DFT results

1. Cu2O (space group Pn-3m), +1.5% uniaxial strain along [111]: rigid-ion Morse (force field) average volume per atom 13.0 A^3/atom; vs experiment: unstrained Cu2O (Pn-3m): volume 12.97 Å³/atom (diffraction)
2. GaAlBi$_2$ (space group P$\bar{4}$m2), uniaxially strained by -2% along [001]: PET-OMat-S+D3(BJ) (machine-learned potential) average volume per atom 32.1 A^3/atom
3. D019 Ti$_3$Ga, uniaxially strained by -1.5% along [11$\bar{2}$0]: AM05 strain energy E$_s$ 1.401 meV per atom, uniaxial stress σ (positive in tension) -2.075 GPa
4. CuGaO$_2$ (space group I4mm), at 8 GPa: r²SCAN+D3(BJ)-ATM mean Fermi velocity ⟨v$_F$⟩ 4.726 10⁵ m/s
5. HfTeO4 (space group Cmmm): DFT-PBEsol wavenumber of the lowest-lying optical phonon at the Brillouin zone centre (negative if imaginary) -216.7 1/cm
6. Ca$_3$ZnO$_4$ (space group Imm2): DFT (LDA) average volume per atom 14.6 A^3/atom
7. Nb$_3$MoSe$_8$ (space group Pmm2), under biaxial strain of +3% in the (010) plane, other dimensions fixed: rev-vdW-DF2 (remark: doubtful) strain energy E$_s$ 19.76 meV per atom
8. cubic perovskite PbHfO$_3$, at 3 GPa: DFT (LDA) electron effective mass 0.26 m_0
9. SnGeSi$_2$O$_8$ (space group Pm): DFT-PBEsol hole effective mass (harmonic mean over directions) 1.405 m_0
10. spinel Ge$_3$N$_4$: PET-OMat-S (machine-learned potential) theoretical Vickers hardness (H$_v$, empirical model) 24.03 GPa, polycrystalline P-wave velocity 8.152 km/s, aggregate shear-wave velocity V$_S$ 5.007 km/s, Debye temperature from elastic constants 757.7 K; vs experiment: Vickers hardness 28 GPa (load 1 N)
11. Cd$_8$Se$_7$Te (space group C2/m): PET-OMAD-S (machine-learned potential) Voigt–Reuss–Hill shear modulus 28.84 GPa, Hill-averaged Young's modulus 75.03 GPa, ν (Hill average) 0.301, polycrystalline P-wave velocity 3.765 km/s, aggregate shear-wave velocity V$_S$ 2.010 km/s, Debye temperature from elastic constants 235.2 K
12. WMoSe$_2$Te$_2$ (space group P$\bar{6}$m2), biaxially strained by +0.5% in the (0001) plane: HSE06@PBE (remark: doubtful: the step to a band edge, which was taken from another method's bands, may not hold here) computed lowest direct bandgap 0.921 eV
13. Fe$_3$Co$_2$Ni (space group P$\bar{3}$m1): DFT-PBEsol electronic DOS in a window of about ±0.2 eV centered on the Fermi energy 1.242 states/eV per atom, spin polarisation near the Fermi level -74.86 %, highest spin moment of any atom 2.787 μB
14. NdTaO4 (space group P2/c), -1% biaxial strain in the (010) plane: DFT-PBEsol average volume per atom 12.8 A^3/atom; vs experiment: unstrained NdTaO4 (C2/c): volume 13.12 Å³/atom (diffraction)
15. Ta$_2$NbCN$_2$ (space group Pm), biaxially strained by -1.5% in the (100) plane: RPBE electronic DOS in a window of about ±0.2 eV centered on the Fermi energy 0.222 states/eV per atom
16. MgZnO$_2$ (space group Pmc2$_1$), uniaxially strained by -1% along [100]: PBE+D3(BJ)+U computed lowest direct bandgap 2.655 eV; vs experiment: MgZnO2 (alloy, P63mc): band gap 4.5 eV (film)
17. L12 AuCu3 (space group Pm-3m), +3% uniaxial strain along [001]: AM05 computed energy gap 0.00 eV; vs experiment: unstrained AuCu3 (Pm-3m): band gap 0 eV (a metal, no gap)
18. BaCuB$_2$O$_5$ (space group C2), biaxially strained by +3% in the (001) plane: DFT-PBE maximum distance from Cu to its first-shell neighbors 1.978 angstrom, (001) out-of-plane strain -3.711 %
19. La6ZnPbC2 (space group P4/mmm): revPBE electronic DOS in a window of about ±0.2 eV centered on the Fermi energy 0.877 states/eV per atom
20. AuZn (space group Pm$\bar{3}$m), lattice fixed to that of CuZn: RPBE bulk modulus B$_0$ 287 GPa
21. Sn2CGe (space group Cm): DFT-PBEsol average volume per atom 22.0 A^3/atom
22. Li2CoNiO4 (space group I-4m2): DFT-PBEsol total magnetic moment per atom 0.13 μB per atom
23. Ta$_2$O$_5$ (space group Cmmm): DFT-PBE density ρ 7.401 g cm⁻³, average nearest-neighbor distance 1.951 angstrom, lattice parameter along the a axis 3.877 angstrom, lattice constant b 13.14 angstrom, cell parameter along the c axis 3.894 angstrom, shortest interatomic distance involving Ta 1.917 angstrom; vs experiment: Ta2O5 (α, tetragonal): density 8.37 g/cm³
24. GeSi$_5$N$_8$ (space group I$\bar{4}$), biaxially strained by +1% in the (110) plane: GFN1-xTB (tight binding) (remark: doubtful) hole effective mass (harmonic mean over directions) 2.195 m_0